First-principles data

Calculations on SmPd5Ag2 [I4/mmm] with PBEsol yield a bulk resistivity at room temperature of 10.3 uOhm cm.
With r2SCAN, we obtain for ZnPt₃O₄ [P2/m] a bulk resistivity at room temperature of 8.3 uOhm cm.
With r2SCAN, we obtain for ScGa₂ [Cmcm] a bulk resistivity at room temperature of 26.6 uOhm cm.
Calculations on B2 MgRh with r2SCAN yield a bulk resistivity at room temperature of 4.4 uOhm cm.
Calculations on Ti₂BeB₃ [Imm2] with r2SCAN yield a bulk resistivity at room temperature of 9.2 uOhm cm.
With r2SCAN, we obtain for ordered Hf₀.₅Ti₀.₅B₂ [P6/mmm] a bulk resistivity at room temperature of 6.5 uOhm cm.
Calculations on LiTb₂Ni₆Al₇Si₂ [Cmmm] with r2SCAN yield a bulk resistivity at room temperature of 13.4 uOhm cm.
Calculations on Y₅HfN₆ [C2/m] with r2SCAN yield a bulk resistivity at room temperature of 18.5 uOhm cm.
Calculations on TiBeSi [P-6m2] with r2SCAN yield a bulk resistivity at room temperature of 13.5 uOhm cm.
Calculations on Ni₂Be₃Si [R3m] with r2SCAN yield a bulk resistivity at room temperature of 25.1 uOhm cm.
With r2SCAN, we obtain for TbVB4 [Cmmm] a bulk resistivity at room temperature of 30.1 uOhm cm.
Calculations on CaNi₂As₂ [I4/mmm] with r2SCAN yield a bulk resistivity at room temperature of 25.4 uOhm cm.
Calculations on CaAu₂ [Imma] with r2SCAN yield a bulk resistivity at room temperature of 12.9 uOhm cm.
Calculations on DyAlB₄ [Pbam] with r2SCAN yield a bulk resistivity at room temperature of 12.0 uOhm cm.
With r2SCAN, we obtain for NbMoCN [Pmm2] a bulk resistivity at room temperature of 18.5 uOhm cm.
With r2SCAN, we obtain for Y₃GeSe₂ [Immm] a bulk resistivity at room temperature of 20.1 uOhm cm.
With r2SCAN, we obtain for LaC₆O [P-3m1] a bulk resistivity at room temperature of 69.5 uOhm cm.
With r2SCAN, we obtain for V2CH [R-3m] a bulk resistivity at room temperature of 17.8 uOhm cm.
With r2SCAN, we obtain for Ni₃CuBe₄ [Im-3m] a bulk resistivity at room temperature of 8.4 uOhm cm.
Calculations on Re₂OsB₆ [P6₃/mmc] with r2SCAN yield a bulk resistivity at room temperature of 7.8 uOhm cm.
With r2SCAN, we obtain for MoZn₃ [Pm-3m] a bulk resistivity at room temperature of 9.1 uOhm cm.
With r2SCAN, we obtain for VMoN₂ [P-6m2] a bulk resistivity at room temperature of 15.0 uOhm cm.
Calculations on Hf5O2N5 [C2/m] with r2SCAN yield a bulk resistivity at room temperature of 50.4 uOhm cm.
Calculations on RbAg2Au3 [Cmmm] with r2SCAN yield a bulk resistivity at room temperature of 11.8 uOhm cm.
In the lab, PtGa2 (Fm-3m) shows a resistivity of 19.05 μΩ cm (single crystal, 293 K, four-probe). Calculations on fluorite-type PtGa₂ [Fm-3m] with r2SCAN yield a bulk resistivity at room temperature of 10.9 uOhm cm.
Calculations on PtHg2 [P4/mmm] with r2SCAN yield a bulk resistivity at room temperature of 9.9 uOhm cm.
With PBEsol, we obtain for ordered ScGa₀.₅Al₂.₅ [P4/mmm] a bulk resistivity at room temperature of 7.7 uOhm cm.
Calculations on Sc2AsS [R-3m] with PBEsol yield a bulk resistivity at room temperature of 18.1 uOhm cm.
With r2SCAN, we obtain for Zr4BeSiB6 [Pmm2] a bulk resistivity at room temperature of 10.3 uOhm cm.
With r2SCAN, we obtain for Lu3Sc4MgIr8 [P4/mmm] a bulk resistivity at room temperature of 2.6 uOhm cm.
Experimentally, LiC6 (P6/mmm) has a resistivity of 55.6 μΩ cm (along c, 300 K, stage 1). Calculations on LiC₆ [P6₃/mmc] with r2SCAN yield a bulk resistivity at room temperature of 3.9 uOhm cm.
With r2SCAN, we obtain for V₃MoN₄ [P-6m2] a bulk resistivity at room temperature of 10.7 uOhm cm.